strontium disilicide in P63/mmc by PET-OMat-S (machine-learned potential) → average volume per atom 23.5 Å³/atom; vs measured: SrSi2 (P4332): volume 23.04 Å³/atom (diffraction)
ordered Si0.5Ge0.5 in R3m by r2SCAN+SOC → calculated E_g 0.68 eV; vs measured: Si0.5Ge0.5 (alloy, amorphous): optical gap 1.45 eV (film, hydrogenated a-Si,Ge:H, about 50 at.% Ge, glow discharge, Tauc plot)
BaAuInGe2 in I4mm, on the lattice of BaAuAlGe2 by r²SCAN → c-axis resistivity scaling figure of merit (ρ_0λ) 25.45 10⁻¹⁶ Ω m²
GaAlSb2 in C2/m by r²SCAN → formation energy from the elements -0.13 eV atom⁻¹
CaCuGaAl2 in I4mm by GGA-PBEsol → calculated E_g 0.00 eV
KNa2Sb in Fm-3m, +1.6% biaxial strain in the (001) plane, other dimensions held by HSE06@PBE → calculated E_g 1.29 eV; vs measured: KNa2Sb (cubic, Fm-3m): band gap 1.0 eV (p-type photocathode)
Pt3GeSe4Te4 in Cm by rVV10 → incompressibility 50 GPa
ordered MgP0.5As1.5 in Cmc21 by r²SCAN (remark: doubtful) → mean clamped-ion dielectric constant 9.805, directionally averaged long-wavelength refractive index 3.131